Calculated properties

compound; space group; case; method; remark; result; measured
(100) orthorhombic CoP surface; -; 5.0 Å thick film; GGA-PBEsol; -; work function 5.2 eV; -
alpha-GeSe; Pnma; sheet, 1 layer; r²SCAN; -; electron affinity 3.3 eV; GeSe (Pnma): electron affinity 4.27 eV (ionisation energy less the band gap)
filled skutterudite Fe4SrSb12; -; substitutional ruthenium on the iron site, Ru doping level: 25%; GGA-PBE; -; "net spin moment of the cell 1.923 μB; largest spin moment on one atom 0.734 μB"; -
Ge2Sb2Se5; -; sheet; r²SCAN; -; electron affinity 4.6 eV; -
ordered Hf0.25Ti0.25Zr0.5O2; I-42m; neutral oxygen vacancy defect (4-fold site), supercell size: 24 atoms, reference: pure elements; GGA-PBEsol; -; formation energy 5.8 eV; -
AgNaSe; P4/nmm; -; r²SCAN; -; "lattice constant a 4.629 Å; lattice constant c 6.528 Å"; -
Na6AsPS8; P-4; -; PBE+D3; -; formation energy -1.0 eV per atom; -
(110) B2 CsH surface; -; 16.3 Å thick film; r²SCAN; doubtful: it includes the strain energy of another functional's geometry; surface energy 0.2 J/m²; -
(11-20) SiC surface; P3m1; 7.7 Å thick film; GGA-PBE; -; work function 4.9 eV; SiC (phase not stated): work function 3.5 eV (apparent (Richardson) work function, thermionic emission)
Sn3S2Se4; C2/m; sheet, 2 layers; PBE+D3(BJ); -; "mean distance to the nearest neighbour 2.647 Å; height between the outermost atoms 9.265 Å; mean spacing of the layers 5.982 Å"; -
(11-20) ordered Cd0.5Hg0.5S surface; R3m; 6.2 Å thick film; HSE06@PBE; -; computed band gap 2.2 eV; -
AlTi2La3O9; P-3m1; -; GGA-PBEsol; -; "density of states within about 0.4 eV of the Fermi level 0.314 states/eV per atom; spin polarisation near the Fermi level 18.70 %; largest spin moment on one atom 0.513 μB"; -
PdNi5; C2/m; (100) surface, 15.1 Å film; GGA-PBEsol; -; surface energy 2.5 J/m²; -
(100) ordered Mg0.5Zn0.5F2 surface; Cmmm; 10.1 Å thick film; GGA-PBEsol; -; ionization potential 8.8 eV; -
beta-Ge3N4; P63/m; Al substituting for Ge, 1 in 12; GGA-PBEsol; doubtful; "net spin moment of the cell 0.001 μB; largest spin moment on one atom 0.000 μB"; -
(110) TaTiSi4 surface; F222; 6.2 Å thick film; AM05; doubtful: it includes the strain energy of another functional's geometry; surface energy 2.9 J/m²; -
PtCrTe2; P-3m1; -; PET-OMat-S (machine-learned potential); -; lowest optical phonon at the zone centre (negative if imaginary) 45.68 cm⁻¹; -
β-HfNI; -; -; r²SCAN; -; computed smallest direct gap 2.542 eV; -
Zn2PBr; R3m; nanosheet, 2 layers thick; revPBE+D3(BJ); doubtful; electron affinity 3.9 eV; -
Au3Li; Pm-3m; (111) surface, 11.5 Å film; GGA-PBEsol; -; work function 4.8 eV; -
Pd4Pt2Si3; Amm2; -; GGA-PBE; -; formation energy -0.7 eV per atom; -
Zn4SSeTe2; P-42m; neutral Se vacancy, 32-atom cell, from the pure elements; MACE-MPA-0 (machine-learned potential); -; formation energy 3.1 eV; -
ordered Sc0.6Al0.4N; C2/m; neutral scandium vacancy defect (site 1 of 2), 30-atom simulation cell; GGA-PBE; doubtful; "net spin moment of the cell 0.157 μB; largest spin moment on one atom 0.083 μB"; -
(001) B1 CdS surface; -; 8.1 Å thick film; LAK; doubtful: it includes the strain energy of another functional's geometry; surface energy 0.3 J/m²; -